When molybdenum trisulphide (MoS₃) (space group Imma, orthorhombic) is calculated with hybrid DFT (HSE06) (remark: without LO-TO splitting), the highest phonon wavenumber at q = 0 (without LO–TO splitting) is 473 1/cm.

When TaCo₂P₂ (space group P3̄m1, trigonal) is calculated with AM05, the atomic volume is 13 Å³ per atom.

We ran sX-LDA on chalcopyrite magnesium silicon arsenide (ε_biax = -3% in the (110) plane) and found that its calculated energy gap is 1.3 eV. In experiments on unstrained MgSiAs2 (I-42d), the band gap is 1.83 eV.

When NbAu4 (space group I4/m) (-2.4% uniaxial strain along [001]) is calculated with hybrid DFT (HSE06), the atomic volume is 17 Å³ per atom.

When TaNb₂W₂Mo (space group Cmmm, orthorhombic) is calculated with DFT (r2SCAN), the electron-phonon resistivity at 300 K is 7 uOhm cm.

We ran PBE0 on BiSc2AlN4 (space group Pmmm) and found that its atomic volume is 12 Å³ per atom.

We ran r²SCAN+D3(BJ) on LuAgSSe (space group R3̄m, rhombohedral) (ε_biax = +3% in the (112̄0) plane) and found that its atomic volume is 22 Å³ per atom.

We ran GFN1-xTB (tight binding) on beta-Ga2O3 (space group C2/m) (-1.5% biaxial strain in the (001) plane) and found that its atomic volume is 11 Å³ per atom. In the lab, unstrained Ga2O3 (C2/m) shows a volume of 10.44 Å³/atom (273 K, diffraction).